Compound  Symmetry  Case  Functional  Remark  Result  measured
SnPb4SeTe4  C2/m  -  PBEsol  -  V/N 31.9 A^3/atom  -
ordered In0.25Ga0.75As  Amm2  -  DD-RSH-CAM+SOC  -  calculated bandgap 0.72 eV  In0.25Ga0.75As (alloy, F-43m): band gap 1.18 eV (film, strained on GaAs, optical measurement)
hafnium niobium phosphide (HfNb3P2)  I4mm  -  r2SCAN  -  mass per unit volume 8.734 g/cm^3; ⟨d_NN⟩ 2.611 angstrom; lattice parameter along the a axis 3.762 angstrom; unit cell dimension c 13.95 angstrom; mean first-shell distance at the Nb site 2.679 angstrom  -
calcium zinc bromide (CaZnBr2)  R-3m  using the CaHgBr2 cell parameters  GW (G0W0@HSE06)  -  calculated minimum direct energy gap 5.122 eV  -
Cu4SiGeS4Te2  Cm  -  MACE-MPA-0 (machine-learned potential)  -  formation energy from the elements -0.28 eV/atom  -
intermetallic Nb3Pd  Pm-3n  -  r2SCAN  -  V/N 17.3 A^3/atom  -
VMoS4  Pm  on the lattice of ZrMoS4  rVV10  -  lowest zone-centre optic mode frequency (negative when imaginary) 140.2 cm-1  -
Rb2HfBr4I2  C2/m  -  PBEsol  without LO-TO splitting  top zone-centre optical mode 196 cm-1  -
aluminum sulfide (AlS)  Pnnm  -  r2SCAN  without LO-TO splitting  top zone-centre optical mode 505 cm-1  -
L10 AgPd  -  m/n superlattice, m = 1, n = 1  CHGNet 0.3.0 (machine-learned potential)  -  V/N 16.6 A^3/atom  -
intermetallic VIr2Zn  P4/mmm  at 4 GPa  HSE06  -  lowest zone-centre optic mode frequency (negative when imaginary) 78.98 cm-1  -
lead tantalum oxide (Pb3Ta2O8)  R-3m  -  HSE06  without LO-TO splitting  top zone-centre optical mode 903 cm-1  -
ordered Si0.25Ge0.75O2  P2  -  PBEsol  -  ⟨ε_∞⟩ 4.288; n_avg (long-wavelength limit, mean over directions) 2.071  -
molybdenum telluride (MoTe2)  P-6m2  +3% (0001) biaxial strain, out-of-plane dimension fixed  HSE06  -  calculated minimum direct energy gap 1.295 eV  MoTe2 (P63/mmc): smallest direct gap 1.06 eV (roughly, as the A exciton's energy, at an unstated temperature, by spectroscopic ellipsometry, on exfoliated multilayer flakes)
MoSi2C3  P63mc  -  MACE-MPA-0 (machine-learned potential)  -  elastic stiffness c44 88.02 GPa; ν_VRH 0.257; aggregate compressional wave velocity V_P 8.284 km s⁻¹; isotropic aggregate V_S 4.741 km s⁻¹; Debye characteristic temperature from elastic data 700.8 K  -
yttrium scandium indium nitride (YSc2In2N5)  I4/mmm  -  SevenNet-0 (machine-learned potential)  -  elastic stiffness c44 89.51 GPa; ν_VRH 0.283; aggregate compressional wave velocity V_P 6.930 km s⁻¹; isotropic aggregate V_S 3.812 km s⁻¹; Debye characteristic temperature from elastic data 540.6 K  -